compound	symmetry	case	method	average volume per atom [Å³/atom]	experimental value
Y3Sc3RuTe2	P-62m	-	DFT-PBE	25	-
potassium hexahydridoplatinate (K2PtH6)	Fm-3m	-	r2SCAN+rVV10	14	-
VNi3	P63/mmc	-	DFT-r2SCAN	11	VNi3 (I4/mmm): volume = 11.31 Å³/atom (diffraction)
YCo2Si2	I4/mmm	-	r2SCAN+rVV10	14	-
Ra3Ga3NbSi2O14	P321	-	DFT-r2SCAN	15	-
RbBr3	P21	-	DFT-r2SCAN	37	-
Li2Mg2In	R3m	no spin	DFT-r2SCAN	20	-
PdPt3S4	Cmmm	-	r2SCAN+rVV10	18	-
platinum diiodide (PtI2)	C2/m	-	r2SCAN+rVV10	34	-
RbInSi2S6	I4/mcm	-	DFT-r2SCAN	30	-
SrHgS2	R-3m	-	DFT-HSE06	34	-
BaGaSbO	Pmc21	-	DFT-r2SCAN	26	-
LiCaCd	Pnma	-	DFT-r2SCAN	26	-
BaSi2As2Te2	Cccm	-	DFT-r2SCAN	32	-
C-type lutetium pyrosilicate	-	-	DFT-r2SCAN	13	volume = 12.51 Å³/atom (293 K, diffraction)
Rb2NaH2(BH4)	P3m1	-	r2SCAN+rVV10	16	-
Mg2Ni3Si Laves phase	-	-	DFT-r2SCAN	13	-
wurtzite AlN	P63mc	-	r2SCAN+rVV10	10	volume = 10.43 Å³/atom (diffraction)
cubic cadmium peroxide	-	-	DFT-r2SCAN	12	-
pyrite-type NiAs2	Pa-3	-	DFT-r2SCAN	16	volume = 16.01 Å³/atom (diffraction)
barium thiocyanate (Ba(SCN)2)	C2/c	-	DFT-r2SCAN	22	volume = 21.29 Å³/atom (diffraction)
Be2Al2S5	C2	-	DFT-r2SCAN	18	-
LaPdHg	P-62m	-	DFT-r2SCAN	24	-
In5Se5Br3	P3m1	-	r2SCAN+rVV10	29	-
Zr3Sb	I-42m	-	r2SCAN+rVV10	23	-
YRh4Be6	P-6m2	-	DFT-r2SCAN	12	-
lithium peroxide (Li2O2)	Pnma	-	DFT-r2SCAN	8	Li2O2 (P63/mmc): volume = 8.37 Å³/atom (diffraction)
ZnGa2S4	I-42m	-	DFT-r2SCAN	21	-
D023 titanium trialuminide	-	-	DFT-r2SCAN	16	-
YHPo	P-6m2	-	DFT-HSE06	21	-
KSi4(SeH)3Se7	R3	-	r2SCAN+rVV10	29	-
CaOsB	P4/nmm	-	DFT-r2SCAN	22	-